First-principles data

When the Hf-Zr-Pb compound Hf2Zr3Pb (P-6m2) is calculated with rSCAN, the mean density of states in a window of roughly ±0.2 eV centred on EF is 0.680 states/eV per atom. We ran PBE on Ge2HfO16SiSn4 (Fmmm) (+1.2% shear strain between [001] and [010]) and found that its computed energy band gap is 1.08 eV. When a two-dimensional structure of VSe2 (vanadium diselenide) (+2.4% biaxial strain in its plane) is calculated with HSE06 (remark: not the ground state; doubtful: this k-mesh is coarse for a metal), the workfunction is 4.79 eV. We ran PBE on KScTi2O6 (Fm-3m) and found that its average electron effective mass is 0.59 m_0. We ran PBE0 on BiCrO3 (bismuth chromite) (R32) (-1% uniaxial strain along [0001]) and found that its net magnetic moment μ is 0.60 μB per atom. In the lab, unstrained BiCrO3 (C2/c) shows a saturation moment per atom of 0.01 μB (in a saturating field, approximate weak net moment of antiferromagnet, below 120 K). We ran PBE on B2 CdSc (remark: doubtful) and found that its mean density of states in a window of roughly ±0.4 eV centred on EF is 0.954 states/eV per atom. We ran r2SCAN+D3(BJ) on Ag3Cu3Sn2 (Pm) and found that its volume is 16.2 Å³/atom. We ran TPSS on GaAs (gallium arsenide) and found that its volume is 23.3 Å³/atom. Experimentally, it has a volume of 22.59 Å³/atom (diffraction). When rock-salt chromium monotelluride is calculated with PBE, the θD^el is 250.2 K. When GaAl3N4 (gallium aluminum nitride) (Pm) (+2.25% biaxial strain in the (001) plane, other dimensions held) is calculated with HSE06@PBE, the computed smallest valence-to-conduction band gap at the same k-point is 4.474 eV. Experiment gives Al0.75Ga0.25N (alloy, wurtzite, P63mc) a band gap of 5.25 eV (film, 300 K, deep-UV photoluminescence). We ran PET-OMat-S (machine-learned potential) on cubic cesium silver bismuth bromide and found that its shear modulus (VRH average) is 6.08 GPa, its aggregate Young's modulus Y (VRH) is 16.60 GPa, its C11 is 27.62 GPa, its C12 is 17.22 GPa, its C44 is 6.74 GPa and its Poisson's ratio (Voigt–Reuss–Hill average) is 0.366. Experiment gives it a Young's modulus of 22.6 GPa, a C11 of 44.5 GPa (by inelastic x-ray scattering, on a single crystal), a C12 of 19.4 GPa (single crystal, 293 K, Brillouin light scattering) and a C44 of 8.56 GPa (single crystal, inelastic X-ray scattering). When K8LiAlP4 (potassium lithium aluminum phosphide) (C2/m) (+1% biaxial strain in the (010) plane) is calculated with PBE, the energy difference ΔE with respect to the unstrained lattice is 0.568 meV atom⁻¹ and the average in-plane stress (tensile positive) is 0.281 GPa. We ran PET-OMat-S (machine-learned potential) on Cu4HN (P-43m) (remark: without LO-TO splitting) and found that its maximum zone-center phonon frequency (no LO-TO splitting) is 1234 cm^-1. When Ge4SiSn3 (P-43m) is calculated with r2SCAN (remark: doubtful: it includes the strain energy of another functional's geometry), the formation energy from the elements is 0.06 eV atom⁻¹. When GeSb7 (R3m) is calculated with MACE-MPA-0 (machine-learned potential), the volume is 31.3 Å³/atom. When Cd2ZrHfO6 (cadmium zirconium hafnium oxide) (P4/mmm) is calculated with PBEsol (remark: doubtful), the mean density of states in a window of roughly ±0.2 eV centred on EF is 0.075 states/eV per atom.